Within r2SCAN+D4, CuAu-type copper indium diselenide (at 2 GPa) is found to have a volume of 23.6 Å^3/atom. Measurements on CuInSe2 (I-42d) at ambient pressure find a volume of 24.24 Å³/atom (diffraction).
Within PBE, TaNbS5 in #38 (at 6 GPa) is found to have a near-Fermi-level density of states (DOS, window half-width ≈ 0.2 eV) of 0.563 states/eV per atom.
Within r2SCAN+rVV10, HfSnO4 in #65 is found to have a calculated electronic band gap of 2.71 eV.
Within PET-OMat-S (machine-learned potential), Ni5AuSn2 in #38 is found to have a volume of 13.9 Å^3/atom.
Within PET-OMat-S (machine-learned potential), PdPtNi6 in #123 is found to have a K0 of 197 GPa.
Li2VInO4 in P2/m was studied in PBEsol, where its near-Fermi-level density of states (DOS, window half-width ≈ 0.2 eV) equals 0.422 states/eV per atom, its spin polarisation near the Fermi level equals 100 % and its largest atomic spin magnetic moment equals 1.832 Bohr magnetons.
Within r2SCAN+D3(BJ), beta-mercurous molybdate (+2.4% uniaxial strain parallel to [001]) is found to have a maximum first-shell bond length around mercury of 2.213 Å and an average transverse strain of -0.904 %.
Ca3ZnF8 in #65 was studied in PBEsol, where its maximum first-shell bond length around calcium equals 2.281 Å.
Within PBEsol, SnSrTi2O6 in #225 (remark: doubtful) is found to have a reciprocal of the direction-averaged inverse hole effective mass of 0.684 m_0.
Within GFN1-xTB (tight binding), α-Ti in P63/mmc (+2.25% uniaxial strain along [0001], other dimensions held) is found to have an E_strain of 8.630 meV per atom and a uniaxial stress (+ tensile, − compressive) of 4.709 GPa.
Within WC, Ga2PSb in P3m1 is found to have a calculated electronic band gap of 0.00 eV.
NiCuAl3 in #156 (at 2.5 GPa) was studied in PBEsol, where its length of lattice vector a equals 4.036 Å, its unit-cell edge length c equals 4.858 Å, its density ρ equals 4.924 g/cc, its ⟨dNN⟩ equals 2.412 Å, its shortest Ni nearest-neighbour distance equals 2.392 Å and its maximum first-shell bond length around nickel equals 2.728 Å.
IrCuAl2 in #123 ((100) biaxial strain, ε = -2%) was studied in PET-OMat-S (machine-learned potential), where its E_strain equals 6.497 meV per atom and its mean biaxial stress (tension positive) equals -3.379 GPa.
InGaS2 in #164 was studied in PBE+D3(BJ), where its ΔHf equals -0.62 eV/atom.
cubic perovskite lanthanum cobaltite (at 7.5 GPa) was studied in LDA (remark: doubtful: the result may owe much to the strain of another method's geometry), where its magnetic moment per atom equals 0.29 μ_B/atom. In the lab, LaCoO3 (phase not stated) shows a saturation moment per atom of 0.12 μB (10 K, tensile-strained epitaxial film on LSAT(110), magnetization curve).
ZnIn2S4 in I-4 was studied in PET-OMAD-S (machine-learned potential), where its VRH shear modulus G equals 18.38 GPa, its VRH Young's modulus equals 47.00 GPa, its elastic stiffness coefficient c11 equals 47.01 GPa, its elastic stiffness coefficient c12 equals 31.48 GPa, its elastic stiffness coefficient c13 equals 27.10 GPa and its elastic stiffness coefficient c33 equals 53.09 GPa.